When the (10-10) surface of Cu2SnBi (P-3m1) (7.3 Å film) is calculated with SOGGA, the mean density of states in a window of roughly ±0.2 eV centred on EF is 0.334 states/eV per atom.
When Cd2V2O7 (P-1) is measured, the volume is 12.79 Å³/atom (296 K, diffraction). When Cd2V2O7 (C2/m) is calculated with HSE06, the volume is 14.2 Å3/atom.
We ran vdW-DF2 on a RuIn₃(100) slab (P4₂/mnm) (14.0 Å thick layer) and found that its vacuum work function is 3.97 eV.
When Zr replacing Hf (Zr_Hf) in HfTi₂V₂N₅ (I4/mmm) (1 in every 5 substituted) is calculated with r²SCAN (remark: doubtful: the cells may differ in a second way, such as a distortion that only some of them made, so their differences needn't come from the stated change), the mean density of states in a window of roughly ±0.4 eV centred on EF is 0.437 states/eV per atom.
When a SrMg₂Ag₄(100) slab (I4/mmm) (14.3 Å thick layer) is calculated with PET-OMAD-S (machine-learned potential), the surface energy is 0.97 J m⁻².
We ran r²SCAN on Si replacing P (SiP) (site 4 of 6) in GaAl₂P₃ (Pm) (1 in every 12 substituted) and found that its ΔE_sub is 2.31 eV.
We ran r2SCAN+rVV10 on a sheet of SnGeBi4Te8 (P2/m) (2 layers) and found that its calculated bandgap energy is 0.82 eV.
When Mg3Y3Au2Cu (P-62m) is calculated with WC, the calculated bandgap energy is 0.00 eV.
We ran PBEsol on LiCu₂SbSe₄ (I-42m) and found that its calculated widest band gap in the vicinity of the Fermi level is 0.616 eV and its calculated E_gap (HOMO-LUMO) is 0.018 eV.
When Pb₂CdSeTe₂ (C2/m) is calculated with HSE06, the calculated Eg (direct) is 1.168 eV.
We ran HSE06 on Na replacing Ni (NaNi) in awaruite (Ni₃Fe) (1 in every 24 substituted) and found that its mean density of states in a window of roughly ±0.4 eV centred on EF is 0.180 states/eV per atom, its electron spin polarization in an energy window around EF is 21.83 %, its total spin moment per cell is 46.09 Bohr magnetons and its maximum local spin moment is 3.501 Bohr magnetons.
We ran r2SCAN+D3(BJ) on Hf substituting for Mg (11-fold site) in Mg9Si5 (P63/m) (1 in 18) and found that its mean density of states in a window of roughly ±0.4 eV centred on EF is 0.234 states/eV per atom.